Computed values

When Ni3In2Bi (P6/mmm) (P6/mmm order with 67% unlike pairs) is calculated with r2SCAN (remark: doubtful: a label or description may not fit the structure that was computed), the density of states N(E) averaged over approximately EF ± 0.4 eV is 0.644 states/eV per atom and the relative energy vs. P-6m2 ordering is 28.32 meV atom⁻¹. When Fe5Ge2 (Ibam) (+2% biaxial strain in the (001) plane, other dimensions held) is calculated with r2SCAN (remark: doubtful: it relaxed to a cell whose proportions differ from the given one's by over 8%), the density of states N(E) averaged over approximately EF ± 0.4 eV is 0.586 states/eV per atom, the degree of spin polarisation around EF is -41.68 %, the maximum site-projected spin moment is 2.881 Bohr magnetons, the E_strain is 10.50 meV atom⁻¹ and the mean in-plane stress (negative in compression) is 6.137 GPa. We ran LDA on CrIn2Se2S2 (Imma) (spins ferromagnetic) and found that its density of states N(E) averaged over approximately EF ± 0.4 eV is 0.332 states/eV per atom, its degree of spin polarisation around EF is 15.74 % and its maximum site-projected spin moment is 3.562 Bohr magnetons. We ran LDA on V2Ni5Pd5 (Pmmm) and found that its density of states N(E) averaged over approximately EF ± 0.4 eV is 1.138 states/eV per atom. When Hf2Zr5C3N4 (R3m) (at 12 GPa) is calculated with PBEsol, the density of states N(E) averaged over approximately EF ± 0.4 eV is 0.235 states/eV per atom. We ran HSE06 on Sr4In3AuN4 (I4mm) (+0.75% biaxial strain in the (001) plane) and found that its density of states N(E) averaged over approximately EF ± 0.4 eV is 0.199 states/eV per atom. When Au3InSb2 (Cmcm) (-1% uniaxial strain along [100]) is calculated with SCAN, the density of states N(E) averaged over approximately EF ± 0.4 eV is 0.345 states/eV per atom, the E_strain is 0.340 meV atom⁻¹ and the uniaxial stress (tension positive) is -0.428 GPa. When AuSeO3 (P2_1/m) is calculated with vdW-DF3-opt2, the density of states N(E) averaged over approximately EF ± 0.4 eV is 0.363 states/eV per atom. We ran r2SCAN on NpGa6 (P4/mmm) and found that its density of states N(E) averaged over approximately EF ± 0.4 eV is 0.632 states/eV per atom and its maximum site-projected spin moment is 4.667 Bohr magnetons. We ran PBEsol on TiW (Cmmm) and found that its density of states N(E) averaged over approximately EF ± 0.4 eV is 1.240 states/eV per atom and its relative energy vs. Fd-3m ordering is 15.61 meV atom⁻¹. When In3TiSn2O6 (C2/m) (C2/m order with 56% unlike pairs) is calculated with BEEF-vdW, the density of states N(E) averaged over approximately EF ± 0.4 eV is 0.189 states/eV per atom. When Sn7Pb7Si2 (P3m1) is calculated with LAK, the density of states N(E) averaged over approximately EF ± 0.4 eV is 0.178 states/eV per atom. We ran AM05+SOC on ZrAu2 (Cmmm) and found that its density of states N(E) averaged over approximately EF ± 0.4 eV is 0.577 states/eV per atom. We ran TM on Zr3PtPdNiCd3 (P-62m) (on the lattice of Zr3PtPdNiAl3) and found that its density of states N(E) averaged over approximately EF ± 0.4 eV is 0.715 states/eV per atom. When CoIrPt4Al8 (C2/m) (-1.6% biaxial strain in the (010) plane) is calculated with r2SCAN, the density of states N(E) averaged over approximately EF ± 0.4 eV is 0.167 states/eV per atom, the E_strain is 8.359 meV atom⁻¹ and the mean in-plane stress (negative in compression) is -5.800 GPa. When In2Sb4N3P3 (P3m1) is calculated with HSE06, the density of states N(E) averaged over approximately EF ± 0.4 eV is 0.305 states/eV per atom. We ran LDA on C14H8CuP6O2 (P-1) (at 3 GPa) and found that its density of states N(E) averaged over approximately EF ± 0.4 eV is 0.106 states/eV per atom. When Hf2ZrNbS8 (P3m1) (at 4 GPa) is calculated with rev-vdW-DF2, the density of states N(E) averaged over approximately EF ± 0.4 eV is 0.243 states/eV per atom. We ran PBEsol on Fe5Co6In (Immm) (-1.6% biaxial strain in the (001) plane) and found that its density of states N(E) averaged over approximately EF ± 0.4 eV is 0.831 states/eV per atom, its degree of spin polarisation around EF is -58.75 %, its maximum site-projected spin moment is 2.775 Bohr magnetons, its E_strain is 7.421 meV atom⁻¹ and its mean in-plane stress (negative in compression) is -6.711 GPa. We ran LDA on ZrNbCAs (P-3m1) (P-3m1 order with 10% unlike pairs) and found that its density of states N(E) averaged over approximately EF ± 0.4 eV is 0.228 states/eV per atom. We ran vdW-DF2 on NiPt (P2/m) (+3% uniaxial strain along [001], other dimensions held) and found that its density of states N(E) averaged over approximately EF ± 0.4 eV is 1.523 states/eV per atom, its degree of spin polarisation around EF is -35.61 % and its maximum site-projected spin moment is 0.681 Bohr magnetons. In the lab, unstrained Ni0.5Pt0.5 (alloy, Fm-3m) shows an ordered moment of 0.28 μB (for Ni, magnetic diffuse neutron scattering). When Mo4ReS6Te4 (R3m) (at 2 GPa) is calculated with r2SCAN-L, the density of states N(E) averaged over approximately EF ± 0.4 eV is 0.290 states/eV per atom. When Nb4Ge2BC (P312) is calculated with LDA, the density of states N(E) averaged over approximately EF ± 0.4 eV is 0.421 states/eV per atom. When Cd2SnHg3Te6 (Cm) is calculated with WC, the density of states N(E) averaged over approximately EF ± 0.4 eV is 0.350 states/eV per atom. When InGa5N3As3 (Pmm2) is calculated with r2SCAN, the density of states N(E) averaged over approximately EF ± 0.4 eV is 0.037 states/eV per atom, the Voigt–Reuss–Hill shear modulus is 58.86 GPa, the isotropic Young's modulus in the Voigt–Reuss–Hill (VRH) scheme is 148.4 GPa, the polycrystalline Poisson's ratio ν (Hill average) is 0.261, the estimated Vickers hardness (empirical correlation) is 8.888 GPa and the vL (polycrystal) is 5.561 km s⁻¹. When HfNi6Ge6 (P6/mmm) is calculated with HSE06, the density of states N(E) averaged over approximately EF ± 0.4 eV is 0.388 states/eV per atom. When FeNi9Pd2 (P4/mmm) is calculated with LDA, the density of states N(E) averaged over approximately EF ± 0.4 eV is 1.286 states/eV per atom, the degree of spin polarisation around EF is -59.42 % and the maximum site-projected spin moment is 2.787 Bohr magnetons. When MnFe8Pd2Ni (Pmm2) is calculated with HSE06 (remark: doubtful: the cell isn't fully relaxed), the density of states N(E) averaged over approximately EF ± 0.4 eV is 0.382 states/eV per atom, the degree of spin polarisation around EF is -54.62 % and the maximum site-projected spin moment is 3.891 Bohr magnetons. When KPtAu3C6N6 (P312) is calculated with PBEsol+SOC (remark: doubtful: a missing or small moment may come from starting with too little spin, or none), the density of states N(E) averaged over approximately EF ± 0.4 eV is 0.331 states/eV per atom. When YCo3 (R-3m) is calculated with vdW-DF-cx, the density of states N(E) averaged over approximately EF ± 0.4 eV is 1.373 states/eV per atom, the degree of spin polarisation around EF is -53.78 % and the maximum site-projected spin moment is 1.382 Bohr magnetons. Experimentally, it has an ordered moment of 0.65 μB (for Co, 50 K, neutron powder diffraction). When Mg2Ga (P-62c) (at 4 GPa) is calculated with r2SCAN, the density of states N(E) averaged over approximately EF ± 0.4 eV is 0.300 states/eV per atom. When TaV2Nb2Si10 (I4/mmm) (at 7.5 GPa) is calculated with OFR2, the density of states N(E) averaged over approximately EF ± 0.4 eV is 0.359 states/eV per atom.